In experiments on InSe (P63/mmc), the band gap is 1.34 eV (12 K, photoluminescence). beta-indium monoselenide was studied in HSE06, where its computed bandgap equals 1.2 eV.